First-principles data

Compound  Symmetry  Theory  Heat of formation [eV per atom]  measured
Ru4Y8N3  P4/mmm  r2SCAN+rVV10  -0.97  -
KMn2SbSe  Cmcm  r2SCAN+rVV10  -0.77  -
Ni3GeTe2  P63/mmc  r2SCAN+rVV10  -0.26  -
GaTeCl  P63mc  r2SCAN+D4  -0.85  -
In5Tl3Se8  P422  r2SCAN+rVV10  -0.64  -
SnCuLi  F-43m  DFT (r2SCAN)  -0.13  -
LaTeCl  P4/nmm  r2SCAN+D4  -2.35  -
CrSeBr  Pmmn  DFT (r2SCAN)  -0.95  -
ZrLu2S4  Cmmm  DFT (r2SCAN)  -2.11  -
HfZrOCl2  P3m1  optB86b-vdW  -1.95  -
orthorhombic BaI2  Pnma  r2SCAN+rVV10  -2.10  formation enthalpy = -605 kJ/mol, or -2.09 eV/atom (PbCl2 type)
HfRbF5  Cmce  DFT (r2SCAN)  -3.86  -
Pt2Sr2Li  Immm  DFT-PBEsol  -0.68  -
ilmenite-type CuVO3  R-3  DFT (r2SCAN)  -1.92  -
IrRe3  P63/mmc  DFT (r2SCAN)  -0.24  -
ScInS2Cl2  Pmm2  r2SCAN+rVV10  -1.68  -
GeSiSbP3  Pnma  r2SCANh  -0.07  -
NaKSiF6  R3  DFT (r2SCAN)  -3.34  -
GaVRu2  I4/mmm  DFT (r2SCAN)  -0.53  -
AlIBr4  C2/m  rev-vdW-DF2  -0.72  -
IrCaB2  Pnma  DFT-PBEsol  -0.43  -
CsSbO2  C2/c  HSE06+D3  -1.56  -
V4AlC3 MAX phase  P63/mmc  DFT (r2SCAN)  -0.61  -
ZnLaSb2  P4/nmm  r2SCAN+rVV10  -0.77  -
LiTiAl2  I4/mmm  DFT (r2SCAN)  -0.14  -
MoTi  Fd-3m  DFT (r2SCAN)  -0.06  -
As4Te3S3  P-1  r2SCAN+rVV10  -0.09  -
Na2Dy3O10B3  P1  DFT-PBEsol  -2.91  -
YCsTe2  R3m  r2SCAN+rVV10  -1.66  -
Rb2P2S6  Immm  hybrid DFT (HSE06)  -0.76  -
CuSe  P4/nmm  DFT-PBEsol  -0.09  CuSe (P63/mmc): formation enthalpy = -39.5 kJ/mol (powder, 298.15 K, calorimetry)
Hf2SrBaO6  Imm2  DFT (r2SCAN)  -3.64  -